With DFT-LDA, we obtain for rock-salt InAs (space group Fm-3m) (remark: doubtful: it includes the strain energy of another functional's geometry) an E − E_ZB of 128.1 meV atom⁻¹.
Calculations on O6ScSr2Ta (space group P4/mmm, tetragonal) with GGA-PBE yield a lattice parameter a of 4.071 angstrom, a c lattice constant of 8.239 angstrom, a mass density of 6.045 g/cm3 and an average nearest-neighbour interatomic distance of 2.150 angstrom.
With PBEsol+U, we obtain for CO4Si (space group F-43m, cubic) a volume of 13 Å^3/atom.
With WC, we obtain for CSnTeZn (space group I2_12_12_1, orthorhombic) (remark: doubtful: it includes the strain energy of another functional's geometry) a heat of formation of 0.5 eV atom⁻¹.
With r2SCAN meta-GGA, we obtain for a 2D sheet of SSeSn (remark: doubtful) an electron affinity of 5.8 eV.
Experimentally, HZr (P42/mmc) has a volume of 13.01 Å³/atom (diffraction). With GGA-PBE, we obtain for gamma-HZr a volume of 13 Å^3/atom.
With GGA-PBE, we obtain for HfO8TiZr2 (space group Pm, monoclinic) a volume of 12 Å^3/atom.
With WC, we obtain for KN2NaPb (space group P-4m2, tetragonal) (remark: doubtful) a DOS within ~0.2 eV of E_F of 0.157 states/eV per atom.
Calculations on Ge2NiRu (space group P2_1, monoclinic) ((010) plane strained biaxially by +1%) with r2SCAN meta-GGA yield a Fermi-level density of states of 0.139 states/eV per atom.
Calculations on L11 CuNi (space group R-3m, rhombohedral) (uniaxial strain ε = -0.8% along [1-100]) with WC yield an average v_F of 3.652 10⁵ m/s.
With PBE+D3(BJ), we obtain for Hf3S8V (space group P2/m, monoclinic) (uniaxial strain ε = +2% along [010]) a calculated energy gap of 0.0 eV.
Calculations on W2Re2Se7Te (space group Pm) with PBE+D3(BJ) yield a d_min(Se–first shell) of 2.477 angstrom and a distance from selenium to the furthest atom in its first coordination sphere of 2.587 angstrom.
Calculations on InGaAlAs3 (space group P3m1) with r2SCAN meta-GGA (remark: without LO-TO splitting) yield a maximum zone-center phonon frequency (no LO-TO splitting) of 362 cm^-1.
Calculations on C2HfNb (space group Fd-3m, cubic) with MACE-MPA-0 (machine-learned potential) yield a volume of 12 Å^3/atom.
Calculations on TaOBr3 (space group C2/m) with HSE06 hybrid DFT yield a calculated energy gap of 2.8 eV.
Calculations on CuTa (space group Pm-3m, cubic) (input structure in space group P4/mmm) with GGA-PBE yield a volume of 15 Å^3/atom.